MoO(PO4) (Cc): theory against experiment

Volume. Experiment gives 12.23 Å³/atom (300 K, diffraction). Calculations give 12.39 Å³/atom with r2SCAN+U.